Computed values

[PBE] GeHf3O8 (No. 5): computed band gap = 4.48 eV
[LDA] BiVN2F2 (No. 65): net magnetization = 0.16 μB per atom
[GFN1-xTB (tight binding)] GaAl4PAs4 (No. 160), -1% (0001) biaxial strain: volume = 21.7 A^3/atom
[r²SCAN] rock-salt BaO (No. 225): compression modulus = 75 GPa; vs experiment: bulk modulus 70.7 GPa (298 K, adiabatic)
[HSE06@PBE] Pb2LaTaO6 (R-3), on the lattice of Ba2LaTaO6: computed band gap = 4.19 eV
[PBEsol] ScIn2GaO6 (No. 146), +0.75% (0001) biaxial strain: lattice constant a = 5.387 Å, c-axis lattice parameter = 14.07 Å, density = 6.203 g/cc, mean distance to the closest neighbouring atom = 2.050 Å, d_min(Sc–first shell) = 2.088 Å, longest Sc–X distance (X = first-shell neighbor) = 2.179 Å
[PBE] CoAu2Cu3 (No. 10), +1% (001) biaxial strain: density of states N(E) averaged over approximately EF ± 0.2 eV = 0.618 states/eV per atom, spin polarisation in the vicinity of the Fermi level = -52.62 %, highest spin magnetic moment among all atomic sites = 1.662 μB, energy relative to the unstrained structure = 2.179 meV/atom, mean in-plane normal stress in the tension-positive convention = 2.562 GPa
[MACE-MPA-0 (machine-learned potential)] TaV2MoCN3 (No. 156): volume = 9.8 A^3/atom
[PBEsol] coesite (SiO2), under biaxial strain of -4.5% in the (001) plane, other dimensions fixed (remark: without LO-TO splitting): maximum zone-center phonon frequency (no LO-TO splitting) = 1311 cm-1; vs experiment: unstrained SiO2 (P42/mnm): highest zone-centre phonon 966.2 cm⁻¹ (Raman)
[WC] MoSi3C4 (No. 156): density of states N(E) averaged over approximately EF ± 0.2 eV = 0.241 states/eV per atom
[EAM (force field)] B2 CoAl, +1% (001) biaxial strain: volume = 13.1 A^3/atom
[rSCAN] ordered Zr0.5Ti4.5Ge3 (No. 38), at a pressure of 9 GPa: computed band gap = 0.00 eV
[HSE06@PBE] Ba2CaHf3O9 (Amm2): computed band gap = 5.44 eV
[revTPSS] CdI2-type SnSe2, uniaxial strain ∥ [1-100]: +2%: computed band gap = 0.24 eV; vs experiment: unstrained SnSe2 (trigonal, P-3m1): band gap 0.97 eV
[GFN1-xTB (tight binding)] ordered Sn0.625Si0.375 (No. 156), +1.5% (0001) biaxial strain: volume = 29.7 A^3/atom
[rVV10] Ge2SbInS5 (No. 156): volume = 23.0 A^3/atom
[mBJ] ordered In0.25Al0.75P (No. 160): computed band gap = 1.93 eV
[PBE] CaSO4 (No. 216), uniaxial strain ∥ [001]: +0.5% (remark: doubtful: differences from other cells or methods may come from unequal k-meshes, smearings or other settings): lowest optical phonon frequency at Γ (imaginary shown as negative) = 20.42 cm-1
[PBEsol] CdPbO3 (No. 221): computed band gap = 0.00 eV
[PBE] YFe2B2 (No. 139): volume = 12.3 A^3/atom
[AM05] W2Si (No. 72): density of states N(E) averaged over approximately EF ± 0.4 eV = 0.563 states/eV per atom
[r²SCAN] PbSi2Ge3 (F222) (remark: doubtful: it includes the strain energy of another functional's geometry): ΔE vs. C222 order = 2.601 meV/atom
[revPBE] Ru5Ni (No. 187): density of states N(E) averaged over approximately EF ± 0.2 eV = 1.000 states/eV per atom
[PBE] ordered W0.6Mo0.4 (No. 12), +1% (010) biaxial strain: density of states N(E) averaged over approximately EF ± 0.2 eV = 0.532 states/eV per atom, energy relative to the unstrained structure = 4.394 meV/atom, mean in-plane normal stress in the tension-positive convention = 4.607 GPa